Calculated properties

PET-OMAD-S (machine-learned potential) gives Sc3SiN (P4/mbm) a compression modulus of 119 GPa.

PBEsol+D3(BJ) gives Ga6PAs5 (C2) a calculated band gap of 0.62 eV.

HSE06 predicts that the (010) surface of IrSn4 (Ccce) (17.2 Å film) has a calculated band gap of 0.00 eV. In experiments on bulk IrSn4 (I41/acd), the band gap is 0 eV (a metal, no gap).

r²SCAN+SOC gives Cd at the In position (Cd_In) in trigonal SrPtIn (P31m) (substituted fraction x = 1/9) (remark: doubtful: it includes the strain energy of another functional's geometry) an energy of substitution of 0.36 eV.

MS-PBEl gives a neutral missing Si atom (Va_Si) (site 6 of 7) in monoclinic Ti3VGeSi7 (P2) (calculated in a cell of 36 atoms) a D(E) averaged from about 0.4 eV below to about 0.4 eV above EF of 0.409 states/eV per atom.

PBEsol predicts that a (100)-oriented monoclinic GeSi2 surface (P21/m) (11.0 Å thick hydrogen-passivated film) has a valence band maximum below the vacuum level of 4.80 eV.

PBEsol gives In at the Zn position (In_Zn) in rhombohedral FeZnO3 (R-3) (substituted fraction x = 1/8) a D(E) averaged from about 0.4 eV below to about 0.4 eV above EF of 0.540 states/eV per atom, a spin polarization around the Fermi energy of -97.77 %, a total spin magnetic moment of the cell of 15 μ_B and a highest spin magnetic moment among all atomic sites of 1.550 μ_B.

EAM (force field) gives hexagonal PtAuAg2 (P-6m2) a compression modulus of 156 GPa.

HSE06 gives a neutral missing Pt atom (V_Pt) (site 2 of 2) in orthorhombic WPt3 (Pmmn) (32-atom host supercell, W-rich regime) (remark: doubtful: it includes the strain energy of another functional's geometry) a formation enthalpy of 1.75 eV.

MACE-MPA-0 (machine-learned potential) gives monoclinic RbInP (C2/m) a compression modulus of 24 GPa.

PBEsol gives the (001) surface of TiTa2W4 (C2/m) (21.3 Å film) an E_surf of 3.68 J/m^2.

PET-OMat-S (machine-learned potential) predicts that tetragonal MoGeSi (P4/mmm) has a softest optical mode frequency at q = 0 (negative if unstable) of 153.3 cm^-1.

PBEsol predicts that a neutral missing Cr atom (V_Cr) in hexagonal chromium diboride (CrB2) (P63/mmc) (48-atom host supercell, Cr-rich regime) has a formation enthalpy of 3.67 eV.

HSE06 predicts that the (010) surface of ZrWMoN2 (Cc) (10.4 Å film) (remark: doubtful: it includes the strain energy of another functional's geometry) has an E_surf of 2.58 J/m^2.

HSE06 predicts that Mn at the W position (Mn_W) in hexagonal tungsten trioxide (P6/mmm) (substituted fraction x = 1/6) has a calculated largest energy gap near the Fermi level of 0.830 eV, a total spin magnetic moment of the cell of 1 μ_B and a highest spin magnetic moment among all atomic sites of 2.825 μ_B. When WO3 (P6/mmm) is measured, the band gap is 2.81 eV (nanostructure, UV-vis diffuse reflectance).

r²SCAN gives a (001)-oriented monoclinic CaPtGe surface (P21/c) (slab thickness = 13.9 Å) an E_surf of 1.37 J/m^2.

PBEsol predicts that Mg2HgZn2Se5 (I-4m2) has a calculated largest energy gap near the Fermi level of 0.887 eV and a calculated HOMO-LUMO gap of 0.887 eV.

PBEsol gives Cu at the Si position (Cu_Si) in B20 cobalt monosilicide (P213) (substituted fraction x = 1/16) (remark: doubtful: the moment doesn't fit the electron count, so bands are partly filled on this k-mesh) a total spin magnetic moment of the cell of 2.454 μ_B and a highest spin magnetic moment among all atomic sites of 0.216 μ_B.

HSE12 predicts that a (100)-oriented tetragonal TaCo4Al3 surface (I4/mmm) (slab thickness = 8.2 Å) has a D(E) averaged from about 0.2 eV below to about 0.2 eV above EF of 0.264 states/eV per atom, a spin polarization around the Fermi energy of 9.46 % and a highest spin magnetic moment among all atomic sites of 1.669 μ_B.

LDA gives Se at the P position (Se_P) (5-fold site) in rhombohedral Rb3KZnP2 (R3m) (12.5% Se doping) a calculated largest energy gap near the Fermi level of 0.557 eV and a calculated HOMO-LUMO gap of 0.000 eV.

r²SCAN predicts that Zr4NbAu3 (P4/mmm) has a D(E) averaged from about 0.4 eV below to about 0.4 eV above EF of 1.045 states/eV per atom.

LDA gives Hf at the Zr position (Hf_Zr) (next to 5 Rh and 3 Ru) in trigonal Zr3RuRh2 (P-3m1) (substituted fraction x = 1/18) a D(E) averaged from about 0.4 eV below to about 0.4 eV above EF of 0.877 states/eV per atom.

HSE06 predicts that a neutral Sb antisite on the Au site (Sb_Au) (4-fold site) in monoclinic Au3Sb2 (P21/c) (30-atom host supercell, Sb-rich regime) (remark: doubtful: it includes the strain energy of another functional's geometry) has a formation enthalpy of 0.63 eV.

SOGGA predicts that the (100) surface plane of monoclinic disodium cyanamide (Na2CN2) (C2/m) (slab thickness = 7.1 Å) has a CBM depth below vacuum of 1.74 eV.